Relaxed structures from a DFT study of Li on Hf's site in HfO2 (P42/nmc)

They can include metastable forms and reference structures, such as a clean host or a free molecule. Learned potentials proposed many of the starting structures, and made any amorphous part.

A periodic cell (19 Hf, 1 Li and 40 O atoms, charge -3), relaxed in HSE06 with forces of up to 0.23 eV/Å left:
60
Lattice="3.5764 7.1528 -5.2019 3.5764 7.1528 5.2019 7.1528 -3.5764 -5.2019" pbc="T T T"
O 9.826 2.551 -8.114
O 8.133 4.503 -7.517
Hf 6.351 4.464 -6.462
Hf 9.948 4.505 -6.501
O 6.397 2.65 -5.558
O 9.701 2.708 -5.558
O 6.293 6.293 -5.461
O 9.774 6.301 -5.541
O 13.441 9.751 -5.495
O 8.046 8.098 -4.983
O 8.123 0.852 -4.863
O 4.589 4.432 -4.893
O 7.976 4.509 -4.864
O 11.494 8.053 -4.893
Hf 8.073 -0.982 -3.922
Hf 4.389 2.649 -3.895
Hf 8.051 2.681 -3.904
Hf 4.486 6.245 -3.876
Hf 11.619 6.238 -3.932
Hf 8.024 6.338 -3.917
Hf 8.033 9.835 -3.878
Hf 11.626 9.831 -3.907
O 6.296 -0.769 -2.916
O 6.219 2.609 -2.942
O 9.88 2.76 -2.942
O 6.264 6.067 -2.908
O 9.804 6.143 -2.913
O 6.256 10.031 -2.91
O 9.847 9.975 -2.913
O 2.63 2.685 -2.824
O 4.433 8.029 -2.459
O 8.091 8.069 -2.457
O 4.435 0.926 -2.346
O 4.429 4.409 -2.267
O 11.542 8.022 -2.312
O 8.093 11.688 -2.266
O 8.08 1.043 -2.247
O 8.018 4.334 -2.25
Hf 2.686 0.89 -1.301
Hf 6.265 0.977 -1.342
Hf 9.834 4.381 -1.344
Hf 2.599 4.472 -1.26
Hf 6.224 4.578 -1.301
Li 6.258 8.044 -1.297
Hf 9.726 8.003 -1.298
Hf 6.296 11.508 -1.297
O 2.649 2.641 -0.26
O 6.236 2.763 -0.293
O 9.908 6.209 -0.337
O 6.242 9.867 -0.152
O 6.279 6.214 -0.149
O 0.898 0.833 0.218
O 4.352 4.5 0.312
O 8.185 4.458 0.308
O 4.279 8.041 0.302
O 8.241 8.045 0.304
Hf 4.555 6.284 1.308
Hf 8.054 6.27 1.271
O 6.313 6.26 2.379
O 4.512 8.019 2.856

A periodic cell (19 Hf, 1 Li and 40 O atoms, charge +3), relaxed in HSE06 with forces of up to 0.19 eV/Å left:
60
Lattice="3.5764 7.1528 -5.2019 3.5764 7.1528 5.2019 7.1528 -3.5764 -5.2019" pbc="T T T"
O 9.854 2.847 -7.976
O 9.899 6.043 -7.967
O 7.882 4.42 -7.625
Hf 6.204 4.418 -6.479
Hf 9.561 4.498 -6.543
O 13.42 9.88 -5.455
O 6.262 2.713 -5.352
O 10.275 2.948 -5.398
O 6.024 6.166 -5.44
O 10.072 6.136 -5.295
O 7.983 7.916 -5.068
O 8.291 1.124 -4.952
O 8.054 4.512 -5.022
O 11.795 8 -4.971
Hf 8.104 -0.713 -4.016
Hf 4.377 6.069 -4.04
Hf 7.994 9.68 -3.93
Hf 11.606 9.896 -3.928
Hf 4.558 2.609 -3.806
Hf 7.988 2.789 -3.798
Hf 7.943 6.263 -3.767
Hf 11.547 6.455 -3.594
O 2.693 2.414 -3
O 6.282 10.13 -2.966
O 9.792 2.573 -2.836
O 6.264 2.826 -2.761
O 6.137 6.127 -2.826
O 9.781 9.771 -2.819
O 9.746 6.35 -2.692
O 7.978 8.046 -2.519
O 4.621 0.851 -2.386
O 7.907 0.904 -2.407
O 4.367 4.417 -2.418
O 8.112 11.746 -2.403
O 8.076 4.521 -2.334
O 11.673 8.05 -2.334
O 4.686 8.276 -1.872
Hf 6.212 11.732 -1.486
Hf 2.706 0.863 -1.382
Li 6.716 7.394 -1.413
Hf 9.646 8.137 -1.355
Hf 6.186 4.476 -1.296
Hf 6.303 0.772 -1.175
Hf 2.747 4.649 -1.159
Hf 9.842 4.58 -1.175
O 5.052 8.424 -0.651
O 2.598 2.681 -0.369
O 5.749 9.454 -0.384
O 6.342 2.603 -0.19
O 9.938 6.409 -0.175
O 6.182 6.201 -0.076
O 7.701 11.374 0.137
O 4.45 4.369 0.207
O 8.096 4.529 0.236
O 8.066 8.083 0.175
O 0.838 0.907 0.474
Hf 8.031 6.338 1.274
Hf 4.538 6.092 1.388
O 6.315 6.392 2.414
O 4.368 8.053 2.763

A periodic cell (19 Hf, 1 Li and 40 O atoms, charge +3), relaxed in HSE06 with forces of up to 0.20 eV/Å left:
60
Lattice="3.5764 7.1528 -5.2019 3.5764 7.1528 5.2019 7.1528 -3.5764 -5.2019" pbc="T T T"
O 9.863 2.841 -7.973
O 9.913 6.105 -7.938
O 7.952 4.48 -7.617
Hf 6.254 4.397 -6.51
Hf 9.633 4.486 -6.52
Hf 9.898 7.905 -6.347
O 6.001 6.174 -5.544
O 6.234 2.706 -5.381
O 10.238 2.912 -5.373
O 13.325 9.913 -5.433
O 10.06 6.122 -5.263
O 7.99 7.876 -5.068
O 8.055 4.488 -5.03
O 8.268 1.072 -4.927
O 11.677 8.086 -4.903
Hf 8.15 -0.758 -3.962
Hf 4.4 6.077 -4.018
Hf 8.024 9.654 -3.953
Hf 11.616 9.941 -3.935
Hf 4.534 2.597 -3.844
Hf 8.003 2.758 -3.813
Hf 7.995 6.238 -3.778
Hf 11.567 6.478 -3.62
O 2.685 2.401 -3.004
O 6.327 10.139 -2.955
O 6.172 6.08 -2.897
O 9.778 2.566 -2.814
O 6.26 2.819 -2.814
O 9.804 9.814 -2.825
O 9.777 6.308 -2.68
O 8.034 8.029 -2.526
O 4.626 0.869 -2.369
O 7.922 0.905 -2.369
O 4.363 4.395 -2.38
O 8.096 4.472 -2.334
O 11.677 8.037 -2.302
O 8.109 11.789 -2.322
O 4.663 8.354 -1.848
Li 6.688 7.477 -1.475
Hf 2.729 0.842 -1.429
Hf 6.214 11.71 -1.439
Hf 6.217 4.378 -1.349
Hf 9.676 8.108 -1.337
Hf 9.865 4.568 -1.201
Hf 2.75 4.606 -1.138
O 5.191 8.498 -0.642
O 2.598 2.625 -0.363
O 5.707 9.666 -0.383
O 5.952 6.231 -0.258
O 6.267 2.605 -0.217
O 9.942 6.365 -0.152
O 7.901 4.619 0.219
O 8.079 8.04 0.186
O 7.654 11.404 0.196
O 4.41 4.348 0.269
O 0.803 0.886 0.527
Hf 8.219 6.348 1.346
Hf 4.475 6.078 1.429
O 6.345 6.406 2.204
O 4.377 8.004 2.782

A periodic cell (19 Hf, 1 Li and 40 O atoms, charge +2, net moment 1 μB), relaxed in DD-RSH-CAM with forces of up to 0.27 eV/Å left:
60
Lattice="3.5764 7.1528 -5.2019 3.5764 7.1528 5.2019 7.1528 -3.5764 -5.2019" pbc="T T T"
O 9.874 2.512 -7.959
O 8.049 4.315 -7.515
Hf 9.847 4.482 -6.614
Hf 6.303 4.481 -6.44
O 6.29 2.752 -5.36
O 10.149 2.865 -5.351
O 10.281 6.033 -5.421
O 6.153 6.31 -5.349
O 13.352 10.021 -5.323
O 8.036 4.552 -4.956
O 8.425 7.777 -4.976
O 8.344 0.955 -4.889
O 11.787 8.082 -4.88
O 4.217 4.44 -4.787
Hf 4.436 6.446 -3.993
Hf 8.322 9.569 -4.035
Hf 7.755 -0.839 -3.897
Hf 8.063 2.76 -3.934
Hf 11.644 9.929 -3.86
Hf 7.833 6.235 -3.721
Hf 11.48 6.455 -3.684
Hf 4.59 2.694 -3.648
O 6.035 -0.824 -2.757
O 6.431 2.331 -2.831
O 2.595 2.71 -2.777
O 6.06 6.115 -2.757
O 9.836 9.861 -2.756
O 9.717 2.629 -2.688
O 9.687 6.263 -2.721
O 4.299 8.131 -2.679
O 7.954 8.101 -2.488
O 8.186 0.46 -2.268
O 4.374 0.963 -2.306
O 7.931 4.479 -2.328
O 11.513 8.029 -2.25
O 7.992 11.668 -2.214
O 4.528 4.13 -2.11
Li 6.167 7.746 -1.55
Hf 2.478 0.816 -1.51
Hf 6.314 0.759 -1.297
Hf 2.668 4.545 -1.286
Hf 9.745 4.591 -1.323
Hf 9.568 8.165 -1.302
Hf 6.231 11.837 -1.155
Hf 6.205 4.615 -1.091
O 6.236 9.656 -0.931
O 2.898 2.541 -0.305
O 6.377 2.644 -0.196
O 9.79 6.384 -0.167
O 0.835 1.017 -0.076
O 5.542 9.015 -0.059
O 6.066 6.311 0.004
O 8.012 4.6 0.282
O 8.114 8.19 0.296
O 4.492 4.333 0.377
O 2.682 2.402 1.101
Hf 7.886 6.46 1.238
Hf 4.426 6.001 1.448
O 6.244 6.21 2.514
O 4.359 8.017 2.493

A periodic cell (19 Hf, 1 Li and 40 O atoms, charge +1), relaxed in DD-RSH-CAM with forces of up to 0.18 eV/Å left:
60
Lattice="3.5764 7.1528 -5.2019 3.5764 7.1528 5.2019 7.1528 -3.5764 -5.2019" pbc="T T T"
O 10.005 2.943 -7.926
O 10.015 6.077 -7.944
O 8.067 4.558 -7.6
Hf 6.194 4.451 -6.662
Hf 9.711 4.53 -6.375
O 6.544 2.68 -5.739
O 6.133 6.19 -5.563
O 9.938 6.335 -5.352
O 13.477 9.839 -5.358
O 9.697 2.741 -5.333
O 4.544 4.318 -5.148
O 8.055 0.881 -5.023
O 8.094 4.612 -4.969
O 7.903 7.954 -4.981
O 11.479 8.274 -4.993
O 4.738 8.064 -4.632
Hf 4.514 6.107 -4.105
Hf 4.198 2.631 -3.966
Hf 7.947 2.764 -4.003
Hf 11.604 6.492 -3.968
Hf 8.037 9.774 -3.97
Hf 8.108 -0.795 -3.931
Hf 4.615 -0.81 -3.764
Hf 7.985 6.313 -3.765
Hf 11.784 9.878 -3.72
O 6.102 2.803 -3.09
O 9.868 10.126 -3.14
O 6.153 6.118 -2.867
O 2.529 2.403 -2.822
O 9.704 2.666 -2.797
O 6.218 9.953 -2.828
O 9.851 6.183 -2.746
O 4.187 4.389 -2.602
O 11.682 8.139 -2.455
O 8.201 8.161 -2.509
O 7.966 11.671 -2.474
O 4.507 0.762 -2.372
O 7.937 0.976 -2.405
O 7.965 4.399 -2.434
Hf 6.001 4.343 -1.626
Li 6.478 8.476 -1.465
Hf 9.729 4.432 -1.398
Hf 6.186 11.618 -1.375
Hf 2.666 0.895 -1.253
Hf 6.251 0.879 -1.271
Hf 2.679 4.599 -1.187
Hf 9.786 7.944 -1.247
O 4.652 7.887 -0.973
O 5.858 2.672 -0.487
O 2.786 2.773 -0.259
O 9.88 6.168 -0.169
O 7.183 5.369 -0.143
O 6.097 10.036 -0.094
O 4.517 4.751 -0.003
O 8.131 4.355 0.123
O 8.207 8.055 0.23
O 4.469 8.048 0.433
Hf 4.347 6.211 1.459
O 6.262 6.261 2.173
O 4.41 7.759 3.058

A periodic cell (19 Hf, 1 Li and 40 O atoms, net moment 1 μB), relaxed in DD-RSH-CAM:
60
Lattice="3.5764 7.1528 -5.2019 3.5764 7.1528 5.2019 7.1528 -3.5764 -5.2019" pbc="T T T"
O 10.002 2.931 -7.966
O 9.97 6.044 -8.011
O 8.048 4.533 -7.553
Hf 6.179 4.442 -6.652
Hf 9.712 4.536 -6.391
O 6.611 2.687 -5.732
O 6.143 6.186 -5.576
O 9.733 2.733 -5.361
O 9.957 6.35 -5.407
O 13.532 9.768 -5.417
O 4.62 4.273 -5.082
O 8.089 0.89 -4.997
O 7.921 7.965 -4.982
O 11.496 8.28 -5
O 8.147 4.613 -4.922
O 4.696 8.038 -4.641
Hf 4.511 6.076 -4.1
Hf 7.95 2.767 -3.996
Hf 11.602 6.506 -3.979
Hf 8.025 9.794 -3.977
Hf 8.08 -0.812 -3.94
Hf 4.231 2.609 -3.907
Hf 8.002 6.329 -3.759
Hf 11.774 9.936 -3.765
O 9.851 10.081 -3.104
O 6.135 2.768 -3.033
O 6.163 6.098 -2.93
O 2.518 2.421 -2.816
O 9.684 2.636 -2.814
O 9.857 6.178 -2.787
O 6.211 9.922 -2.849
O 4.237 4.39 -2.524
O 8.19 8.143 -2.492
O 4.464 0.759 -2.378
O 7.925 0.913 -2.402
O 7.973 4.389 -2.375
O 11.683 8.112 -2.441
O 7.946 11.661 -2.43
Hf 6.056 4.411 -1.532
Li 6.505 8.443 -1.438
Hf 6.144 11.586 -1.38
Hf 2.647 0.88 -1.266
Hf 6.21 0.909 -1.312
Hf 9.709 4.414 -1.323
Hf 9.809 7.974 -1.281
Hf 2.66 4.567 -1.19
O 4.657 7.891 -0.985
O 5.907 2.689 -0.461
O 6.888 5.988 -0.414
O 2.751 2.735 -0.272
O 9.938 6.194 -0.236
O 6.13 10.022 -0.086
O 4.471 4.644 0.106
O 8.189 4.406 0.258
O 8.303 8.097 0.265
O 4.469 8.046 0.429
Hf 8.124 6.264 1.311
Hf 4.329 6.203 1.461
O 6.248 6.194 2.17
O 4.394 7.737 3.059

A periodic cell (19 Hf, 1 Li and 40 O atoms, charge -1), relaxed in DD-RSH-CAM with forces of up to 0.11 eV/Å left:
60
Lattice="3.5764 7.1528 -5.2019 3.5764 7.1528 5.2019 7.1528 -3.5764 -5.2019" pbc="T T T"
O 9.911 2.907 -8.096
O 7.944 4.461 -7.598
Hf 6.199 4.462 -6.503
Hf 9.647 4.543 -6.474
O 6.386 2.66 -5.581
O 9.755 2.72 -5.498
O 6.257 6.246 -5.48
O 9.805 6.366 -5.525
O 13.558 9.749 -5.531
O 8.085 0.947 -4.992
O 4.619 4.358 -4.976
O 8.073 4.54 -4.967
O 7.993 8.107 -5.007
O 11.594 8.145 -5.003
O 4.607 8.009 -4.694
Hf 8.025 -0.81 -4.021
Hf 4.4 2.575 -3.961
Hf 8.011 2.728 -3.963
Hf 4.484 6.111 -3.99
Hf 8.009 6.365 -3.874
Hf 11.688 6.407 -3.937
Hf 7.959 9.802 -3.86
Hf 11.649 9.91 -3.892
O 9.859 6.267 -2.957
O 6.328 -1.167 -2.941
O 6.201 2.713 -2.941
O 9.789 2.691 -2.926
O 6.206 6.145 -2.903
O 9.815 9.843 -2.946
O 6.178 9.968 -2.908
O 2.677 2.56 -2.843
O 8.067 8.042 -2.454
O 4.494 0.806 -2.379
O 7.948 0.913 -2.392
O 4.367 4.493 -2.373
O 11.687 8.081 -2.438
O 8.02 11.641 -2.363
O 8.027 4.485 -2.348
Hf 6.185 4.588 -1.388
Hf 9.791 8.019 -1.401
Hf 6.167 11.511 -1.369
Hf 2.674 0.878 -1.31
Hf 6.233 1.028 -1.296
Hf 9.802 4.398 -1.348
Hf 2.658 4.501 -1.238
Li 6.541 7.994 -1.173
O 4.573 8.029 -1.091
O 10.056 6.228 -0.417
O 2.605 2.681 -0.305
O 6.268 2.796 -0.314
O 6.295 6.103 -0.08
O 6.246 9.929 -0.131
O 8.277 4.462 0.244
O 8.261 7.978 0.248
O 4.324 4.45 0.253
O 4.384 8.057 0.325
Hf 4.494 6.165 1.335
Hf 7.992 6.221 1.288
O 6.247 6.265 2.389
O 4.459 7.962 2.899

A periodic cell (19 Hf, 1 Li and 40 O atoms, charge -2, net moment 1 μB), relaxed in DD-RSH-CAM with forces of up to 0.15 eV/Å left:
60
Lattice="3.5764 7.1528 -5.2019 3.5764 7.1528 5.2019 7.1528 -3.5764 -5.2019" pbc="T T T"
O 9.829 2.477 -8.169
O 8.107 4.465 -7.543
Hf 6.286 4.495 -6.531
Hf 9.784 4.61 -6.368
O 6.402 2.702 -5.606
O 9.646 2.718 -5.594
O 6.231 6.275 -5.461
O 9.774 6.422 -5.457
O 13.481 9.781 -5.528
O 8.029 0.921 -4.98
O 4.56 4.391 -4.961
O 7.944 8.134 -4.981
O 11.559 8.111 -4.992
O 8.078 4.581 -4.91
O 4.513 8.029 -4.581
Hf 8.046 2.75 -3.961
Hf 11.623 6.325 -3.954
Hf 8.099 -0.776 -3.94
Hf 4.388 2.634 -3.922
Hf 4.523 6.139 -3.885
Hf 8.041 6.411 -3.88
Hf 8.037 9.883 -3.902
Hf 11.651 9.853 -3.919
O 6.223 2.549 -3.004
O 9.843 2.707 -2.971
O 9.849 9.987 -2.975
O 6.302 6.023 -2.908
O 9.816 6.106 -2.88
O 6.269 10 -2.911
O 6.346 -0.965 -2.843
O 2.635 2.6 -2.849
O 8.148 8.063 -2.463
O 4.467 0.853 -2.353
O 8.062 0.924 -2.364
O 11.547 7.993 -2.399
O 7.998 4.278 -2.284
O 4.45 4.394 -2.323
O 8.071 11.68 -2.326
O 4.488 7.807 -2.1
Hf 6.286 1.025 -1.383
Hf 9.783 4.397 -1.352
Hf 2.726 0.905 -1.274
Hf 2.621 4.521 -1.331
Hf 6.228 4.62 -1.28
Hf 9.785 8.009 -1.288
Hf 6.277 11.526 -1.319
Li 6.476 8.095 -1.208
O 2.576 2.707 -0.303
O 6.179 2.757 -0.346
O 9.899 6.204 -0.298
O 6.215 9.877 -0.164
O 6.285 6.253 -0.133
O 4.349 4.54 0.261
O 8.127 4.46 0.257
O 8.255 8.038 0.288
O 4.189 8.071 0.408
Hf 4.549 6.299 1.343
Hf 8.076 6.254 1.273
O 6.328 6.238 2.375
O 4.497 7.901 3.038

A periodic cell (19 Hf, 1 Li and 40 O atoms, charge -3), relaxed in DD-RSH-CAM:
60
Lattice="3.5764 7.1528 -5.2019 3.5764 7.1528 5.2019 7.1528 -3.5764 -5.2019" pbc="T T T"
O 9.824 2.55 -8.12
O 8.13 4.504 -7.507
Hf 6.345 4.465 -6.466
Hf 9.946 4.504 -6.503
O 6.395 2.653 -5.561
O 9.702 2.707 -5.561
O 6.295 6.292 -5.466
O 9.778 6.3 -5.543
O 13.441 9.752 -5.502
O 8.045 8.097 -4.978
O 8.123 0.853 -4.861
O 4.589 4.435 -4.887
O 7.975 4.507 -4.862
O 11.494 8.054 -4.888
Hf 8.072 -0.981 -3.92
Hf 4.392 2.652 -3.894
Hf 8.049 2.679 -3.902
Hf 4.486 6.248 -3.875
Hf 11.62 6.24 -3.93
Hf 8.024 6.336 -3.915
Hf 8.034 9.837 -3.875
Hf 11.625 9.831 -3.905
O 6.295 -0.769 -2.921
O 6.22 2.609 -2.945
O 9.877 2.761 -2.946
O 6.264 6.062 -2.915
O 9.805 6.142 -2.919
O 6.255 10.034 -2.917
O 9.849 9.976 -2.921
O 2.633 2.682 -2.829
O 4.423 8.028 -2.458
O 8.101 8.069 -2.457
O 4.435 0.928 -2.341
O 4.429 4.413 -2.264
O 11.545 8.021 -2.305
O 8.093 11.685 -2.263
O 8.078 1.039 -2.243
O 8.022 4.336 -2.246
Hf 2.684 0.889 -1.302
Hf 6.264 0.974 -1.344
Hf 9.836 4.383 -1.343
Hf 2.601 4.47 -1.262
Hf 6.224 4.575 -1.304
Li 6.259 8.044 -1.297
Hf 9.73 8.006 -1.299
Hf 6.298 11.51 -1.301
O 2.648 2.641 -0.264
O 6.235 2.759 -0.3
O 9.903 6.21 -0.341
O 6.242 9.877 -0.151
O 6.28 6.205 -0.149
O 0.9 0.835 0.222
O 4.352 4.499 0.316
O 8.185 4.457 0.314
O 4.275 8.04 0.309
O 8.247 8.045 0.311
Hf 4.553 6.28 1.31
Hf 8.054 6.268 1.273
O 6.312 6.263 2.374
O 4.511 8.017 2.859

A periodic cell (19 Hf, 1 Li and 40 O atoms, charge +3), relaxed in DD-RSH-CAM with forces of up to 0.25 eV/Å left:
60
Lattice="3.5764 7.1528 -5.2019 3.5764 7.1528 5.2019 7.1528 -3.5764 -5.2019" pbc="T T T"
O 9.85 2.852 -7.981
O 9.898 6.042 -7.952
O 7.865 4.42 -7.617
Hf 6.192 4.42 -6.465
Hf 9.544 4.496 -6.543
O 6.012 6.177 -5.456
O 13.425 9.876 -5.463
O 6.26 2.712 -5.354
O 10.289 2.95 -5.416
O 10.085 6.131 -5.296
O 7.992 7.919 -5.055
O 8.05 4.516 -5.015
O 11.8 7.987 -4.968
O 8.296 1.131 -4.947
Hf 8.096 -0.708 -4.026
Hf 4.377 6.075 -4.045
Hf 7.989 9.679 -3.913
Hf 11.606 9.89 -3.928
Hf 4.561 2.614 -3.808
Hf 7.988 2.789 -3.795
Hf 7.942 6.265 -3.758
Hf 11.539 6.461 -3.578
O 2.693 2.413 -3.019
O 6.271 10.145 -2.978
O 9.804 2.578 -2.85
O 6.264 2.834 -2.769
O 6.14 6.119 -2.836
O 9.778 9.756 -2.823
O 9.736 6.36 -2.689
O 7.965 8.046 -2.504
O 4.623 0.855 -2.377
O 7.908 0.917 -2.401
O 4.362 4.417 -2.421
O 8.117 11.734 -2.415
O 8.077 4.519 -2.325
O 11.672 8.05 -2.329
O 4.716 8.272 -1.856
Hf 6.217 11.752 -1.497
Hf 2.712 0.866 -1.395
Li 6.727 7.339 -1.408
Hf 6.18 4.473 -1.294
Hf 9.638 8.14 -1.349
Hf 6.308 0.772 -1.173
Hf 2.745 4.645 -1.16
Hf 9.837 4.583 -1.163
O 5.048 8.461 -0.666
O 2.581 2.677 -0.375
O 5.763 9.435 -0.407
O 6.355 2.606 -0.194
O 9.937 6.412 -0.176
O 6.185 6.18 -0.082
O 7.719 11.38 0.125
O 4.439 4.355 0.201
O 8.071 8.081 0.189
O 8.12 4.524 0.252
O 0.822 0.909 0.502
Hf 8.02 6.334 1.274
Hf 4.547 6.075 1.367
O 6.306 6.404 2.403
O 4.367 8.075 2.785

A periodic cell (19 Hf, 1 Li and 40 O atoms, charge +3), relaxed in DD-RSH-CAM with forces of up to 0.28 eV/Å left:
60
Lattice="3.5764 7.1528 -5.2019 3.5764 7.1528 5.2019 7.1528 -3.5764 -5.2019" pbc="T T T"
O 9.835 2.825 -7.954
O 9.93 6.176 -7.849
O 7.912 4.546 -7.573
Hf 9.564 4.518 -6.453
Hf 6.228 4.402 -6.438
O 13.45 9.838 -5.455
O 10.309 2.969 -5.405
O 6.069 6.176 -5.441
O 6.379 -0.752 -5.334
O 6.26 2.688 -5.309
O 10.014 6.168 -5.243
O 8.05 4.478 -4.961
O 7.98 7.98 -5.048
O 8.306 1.149 -4.942
O 11.713 8.048 -4.92
Hf 8.201 -0.737 -4.093
Hf 4.398 6.075 -4.021
Hf 8.113 9.713 -3.864
Hf 11.655 9.872 -3.913
Hf 4.554 2.575 -3.848
Hf 7.954 6.293 -3.778
Hf 7.966 2.757 -3.72
Hf 11.526 6.425 -3.598
O 6.325 10.151 -3.034
O 9.818 2.543 -2.846
O 6.161 6.097 -2.845
O 9.871 9.783 -2.752
O 6.213 2.729 -2.699
O 9.728 6.313 -2.655
O 8.022 8.06 -2.504
O 4.641 0.705 -2.4
O 7.945 0.942 -2.365
O 4.354 4.401 -2.431
O 8.147 11.681 -2.408
O 8.053 4.446 -2.282
O 11.68 7.988 -2.321
O 4.473 8.466 -2.075
Hf 6.238 11.71 -1.483
Hf 2.692 0.842 -1.4
Hf 6.147 4.463 -1.326
Li 6.73 7.437 -1.348
Hf 9.678 8.099 -1.312
Hf 2.734 4.673 -1.169
Hf 6.318 0.853 -1.144
Hf 9.842 4.571 -1.144
O 5.154 8.493 -0.915
O 5.673 9.6 -0.572
O 2.473 2.686 -0.479
O 6.306 2.669 -0.133
O 6.208 6.117 -0.07
O 8.045 8.061 0.146
O 7.769 11.383 0.143
O 4.381 4.349 0.192
O 8.191 4.501 0.293
O 0.828 0.887 0.444
Hf 7.862 6.307 1.196
Hf 4.503 6.054 1.378
O 6.273 9.477 2.089
O 6.233 6.405 2.397
O 4.352 8.062 2.776

A periodic cell (20 Hf and 40 O atoms), relaxed in HSE06 with forces of up to 0.12 eV/Å left:
60
Lattice="3.5764 7.1528 -5.2019 3.5764 7.1528 5.2019 7.1528 -3.5764 -5.2019" pbc="T T T"
O 9.841 2.717 -8.056
O 8.033 4.471 -7.508
Hf 6.262 4.481 -6.457
Hf 9.845 4.472 -6.506
O 6.244 2.679 -5.458
O 9.836 2.697 -5.453
O 9.827 6.248 -5.453
O 13.398 9.829 -5.455
O 6.265 6.275 -5.449
O 8.056 0.9 -4.911
O 4.48 4.481 -4.912
O 8.027 4.47 -4.91
O 11.599 8.047 -4.911
O 8.059 8.056 -4.907
Hf 8.055 -0.891 -3.881
Hf 4.472 2.693 -3.879
Hf 8.053 2.685 -3.877
Hf 4.47 6.268 -3.884
Hf 8.045 6.265 -3.881
Hf 11.622 6.266 -3.878
Hf 8.054 9.846 -3.885
Hf 11.629 9.839 -3.884
O 6.265 -0.925 -2.856
O 6.263 2.717 -2.854
O 9.839 2.651 -2.853
O 6.254 6.217 -2.854
O 9.835 6.286 -2.855
O 9.837 9.797 -2.858
O 6.265 9.882 -2.851
O 2.68 2.651 -2.849
O 4.493 0.903 -2.307
O 8.032 0.898 -2.308
O 4.449 4.457 -2.313
O 8.065 4.473 -2.306
O 8.026 8.041 -2.307
O 11.641 8.049 -2.311
O 4.497 8.051 -2.312
O 8.073 11.633 -2.317
Hf 2.687 0.9 -1.303
Hf 6.264 0.897 -1.255
Hf 2.68 4.477 -1.256
Hf 6.257 4.475 -1.306
Hf 9.832 4.478 -1.259
Hf 9.838 8.056 -1.307
Hf 6.269 11.627 -1.306
Hf 6.262 8.051 -1.243
O 6.263 2.698 -0.253
O 9.831 6.277 -0.254
O 2.674 2.68 -0.248
O 6.254 6.254 -0.247
O 6.261 9.85 -0.248
O 0.877 0.899 0.291
O 4.46 4.476 0.285
O 8.062 4.479 0.295
O 4.481 8.055 0.296
O 8.022 8.052 0.294
Hf 4.479 6.263 1.322
Hf 8.055 6.265 1.321
O 6.267 6.293 2.353
O 4.453 8.039 2.893

A periodic cell (20 Hf and 40 O atoms), relaxed in DD-RSH-CAM with forces of up to 0.10 eV/Å left:
60
Lattice="3.5764 7.1528 -5.2019 3.5764 7.1528 5.2019 7.1528 -3.5764 -5.2019" pbc="T T T"
O 9.818 2.706 -8.069
O 8.021 4.48 -7.515
Hf 6.255 4.474 -6.462
Hf 9.831 4.467 -6.526
O 6.241 2.663 -5.479
O 9.851 2.697 -5.472
O 9.823 6.233 -5.468
O 6.287 6.277 -5.471
O 13.404 9.812 -5.468
O 8.074 0.902 -4.923
O 4.507 4.478 -4.916
O 8.015 4.454 -4.915
O 11.607 8.024 -4.922
O 8.088 8.061 -4.917
Hf 8.038 -0.894 -3.912
Hf 4.46 2.681 -3.914
Hf 8.039 2.681 -3.875
Hf 4.456 6.257 -3.881
Hf 8.031 6.261 -3.913
Hf 11.605 6.255 -3.874
Hf 8.039 9.841 -3.877
Hf 11.614 9.826 -3.916
O 6.267 -0.932 -2.869
O 2.681 2.636 -2.875
O 9.84 2.638 -2.871
O 6.24 2.699 -2.872
O 6.256 6.211 -2.872
O 9.813 6.273 -2.872
O 9.838 9.787 -2.879
O 6.243 9.87 -2.871
O 4.483 0.868 -2.318
O 8.021 0.902 -2.32
O 8.056 4.43 -2.314
O 4.44 4.466 -2.32
O 4.487 8.022 -2.32
O 8.015 8.044 -2.32
O 11.63 8.016 -2.321
O 8.062 11.603 -2.321
Hf 2.669 0.895 -1.328
Hf 6.251 0.887 -1.266
Hf 2.669 4.471 -1.266
Hf 6.246 4.467 -1.324
Hf 9.821 4.464 -1.265
Hf 6.251 8.041 -1.257
Hf 9.821 8.045 -1.322
Hf 6.251 11.616 -1.328
O 2.673 2.665 -0.271
O 6.294 2.694 -0.273
O 6.25 6.241 -0.265
O 9.857 6.27 -0.271
O 6.295 9.845 -0.272
O 0.88 0.882 0.282
O 4.457 4.461 0.28
O 8.084 4.476 0.284
O 8.031 8.032 0.28
O 4.498 8.055 0.282
Hf 4.466 6.255 1.293
Hf 8.045 6.257 1.326
O 6.242 6.279 2.332
O 4.441 8.048 2.88

A periodic cell (19 Hf, 1 Li and 40 O atoms, charge +3), relaxed in HSE06 with forces of up to 0.19 eV/Å left:
60
Lattice="3.5764 7.1528 -5.2019 3.5764 7.1528 5.2019 7.1528 -3.5764 -5.2019" pbc="T T T"
O 9.868 2.845 -7.959
O 7.895 4.407 -7.558
Hf 9.571 4.543 -6.476
Hf 6.22 4.394 -6.437
O 13.475 9.838 -5.463
O 6.438 -0.762 -5.39
O 10.339 3.006 -5.405
O 6.086 6.149 -5.388
O 6.27 2.684 -5.313
O 10.084 6.166 -5.286
O 7.983 7.968 -5.053
O 8.075 4.499 -4.959
O 8.319 1.166 -4.935
O 11.722 8.073 -4.923
Hf 8.181 -0.714 -4.075
Hf 4.381 6.063 -4.025
Hf 4.566 2.577 -3.856
Hf 8.091 9.7 -3.885
Hf 11.645 9.893 -3.882
Hf 7.903 6.287 -3.752
Hf 7.968 2.781 -3.734
Hf 11.559 6.421 -3.629
O 6.326 10.148 -3.024
O 9.801 2.545 -2.843
O 6.118 6.114 -2.799
O 9.833 9.744 -2.767
O 6.098 -0.883 -2.713
O 6.223 2.752 -2.703
O 9.745 6.319 -2.709
O 7.99 8.039 -2.499
O 4.66 0.746 -2.381
O 7.931 0.898 -2.382
O 4.327 4.381 -2.444
O 8.141 11.694 -2.403
O 8.037 4.488 -2.28
O 11.706 7.994 -2.332
O 4.479 8.518 -2.126
Hf 6.23 11.69 -1.483
Hf 2.626 0.834 -1.333
Hf 6.107 4.476 -1.321
Li 6.745 7.404 -1.289
Hf 9.676 8.09 -1.343
Hf 9.835 4.563 -1.168
Hf 2.731 4.708 -1.153
Hf 6.357 0.853 -1.105
O 5.181 8.478 -0.99
O 5.651 9.602 -0.55
O 2.48 2.702 -0.461
O 6.311 2.688 -0.128
O 6.19 6.103 -0.036
O 8.072 8.038 0.148
O 7.751 11.365 0.14
O 4.372 4.355 0.194
O 8.24 4.51 0.312
O 0.886 0.886 0.4
Hf 7.907 6.306 1.231
Hf 4.528 6.077 1.399
O 6.295 9.418 2.105
O 6.277 6.373 2.46
O 4.353 8.027 2.748
